Crystal & Symmetry & Case & experiment & Functional & Remark & Calculated bandgap energy [eV] \\
\hline
hexagonal In2GaAlO6 & P-6m2, no. 187 & - & - & DFT (r2SCAN) & - & 2.47 \\
rhombohedral Al3GaS6 & R3, no. 146 & - & - & HSE06@PBE & - & 2.72 \\
rhombohedral TaTi4C5 & R-3m, no. 166 & biaxially strained by -0.75% in the (0001) plane & - & DFT-PBE & - & 0.00 \\
monoclinic Li4HfCO6 & C2, no. 5 & P = 16 GPa & - & PBE0@PBE & - & 7.17 \\
trigonal AlBNP & P3m1, no. 156 & - & - & hybrid DFT (HSE06) & - & 2.12 \\
monoclinic VNb2CN2 & C2, no. 5 & - & - & DFT-PBEsol & - & 0.00 \\
SnSi7 & Amm2 & - & - & DFT (LDA) & doubtful: the gap is so narrow that the bands may be crossed or inverted & 0.08 \\
PtOS & P3m1 & - & - & GW (G0W0@PBE) & - & 1.01 \\
orthorhombic silver tetrafluoroborate & Cmcm, no. 63 & - & - & hybrid DFT (HSE06) & - & 5.25 \\
Mg3ZnO4 & P4/mmm & - & - & DFT-PBE & - & 2.49 \\
TaWS4 & P-6m2 & -0.5% biaxial strain in the (0001) plane & - & optB88-vdW & - & 0.00 \\
4H-silicon carbide & P6_3mc, no. 186 & starting from the P63mc structure & band gap = 3.26 eV (4H, 300 K) & GW (G0W0@PBE) & - & 3.06 \\
CdZnTe2 & P-4m2 & -3% biaxial strain in the (001) plane, other dimensions held & - & PW91 & - & 0.91 \\
BiSb3Se6 & - & nanosheet & - & HSE06@PBE & - & 1.04 \\
tetragonal HfZr3S8 & P-42m, no. 111 & P = 3 GPa & - & RPBE & - & 0.95 \\
trigonal CdZnSSe & P3m1, no. 156 & - & Cd0.5Zn0.5S0.5Se0.5 (wurtzite, P63mc): band gap = 2.45 eV (film, 300 K, optical transmission) & GW (G0W0@PBE) & - & 1.95 \\
hexagonal cadmium sulfide & P6_3mc, no. 186 & - & CdS (hexagonal): band gap = 2.5 eV (direct, bulk) & DFT (r2SCAN) & - & 1.56 \\
monoclinic zirconium germanate & C2/m, no. 12 & - & - & hybrid DFT (HSE06) & - & 5.50 \\
Cd2PCl & - & nanosheet, ε_yy = +2.4%, other strain components zero, y in-plane and ⊥ shortest lattice vector & - & HSEsol & - & 0.68 \\
tetragonal SnSi5 & I-4m2, no. 119 & - & - & WC & - & 0.19 \\
orthorhombic LaZrNO2 & Pmma, no. 51 & - & LaZrNO2 (Pnma): band gap = 2.8 eV & DFT-PBEsol & - & 1.31 \\
trigonal magnesium phosphide & P-3m1, no. 164 & - & Mg3P2 (Ia-3): band gap = 1.6 eV (approximate value) & GW (G0W0@LDA) & - & 1.95 \\
triclinic HfPbSi2N4O2 & P1, no. 1 & - & - & LDA+U & - & 1.41 \\
tetragonal zirconium silicon sulfide & P4/nmm, no. 129 & biaxially strained by +1.2% in the (001) plane & unstrained ZrSiS (tetragonal layered, P4/nmm): band gap = 0 eV (metallic, no gap) & DFT-PBEsol & - & 0.00 \\